Calculated properties

At the PET-MAD-S 1.6 (machine-learned potential) level, AlBN2 in P3m1 (biaxially strained by -1.5% in the (0001) plane) shows a mean atomic volume of 7.9 Å³/atom.
At the PET-OMAD-S (machine-learned potential) level, RhHgPb4 in I422 (uniaxial strain ∥ [100]: +0.75%) shows a mean atomic volume of 24.6 Å³/atom.
Experimentally, ZnS (F-43m) has a volume of 19.84 Å³/atom (diffraction). At the DFT-r2SCAN level, cubic ZnS shows a mean atomic volume of 19.5 Å³/atom.
According to DFT-PBE, GeTiCSn in Pmm2 (biaxially strained by +1% in the (001) plane) has a mean atomic volume of 19.9 Å³/atom.
At the Stillinger-Weber (force field) level, Cd2SSe in P3m1 (biaxially strained by -4.5% in the (0001) plane) shows a mean atomic volume of 24.5 Å³/atom.
As measured, SiC (R3m) has a volume of 10.36 Å³/atom (diffraction). According to GFN1-xTB (tight binding), SiC in P-6m2 (optimized from the WC prototype) has a mean atomic volume of 9.8 Å³/atom.
According to MACE-MPA-0 (machine-learned potential), TiSiC2 in P3m1 (uniaxial strain ∥ [1-100]: -1.6%) has a mean atomic volume of 11.8 Å³/atom.
When unstrained LaCrO3 (R-3c) is measured, the volume is 11.79 Å³/atom (diffraction). At the DFT-PBEsol level, LaCrO3 in R-3c (+0.75% uniaxial strain along [0001]) shows a mean atomic volume of 11.4 Å³/atom.
According to PBE+U, TmEu2Fe6Sn5 in Immm has a mean atomic volume of 20.2 Å³/atom.
According to MACE-MPA-0 (machine-learned potential), Fe9PtNi2 in P4/mmm (P = 5 GPa) (remark: doubtful: it relaxed to a cell whose proportions differ from the given one's by over 8%) has a mean atomic volume of 11.9 Å³/atom.
According to PET-OMat-S+D3(BJ) (machine-learned potential), MgCdSn2Sb4 in I-4 has a mean atomic volume of 34.5 Å³/atom.
According to DFT-PBE, MnPtNi6 in P4/mmm (P = 5 GPa) has a mean atomic volume of 11.5 Å³/atom.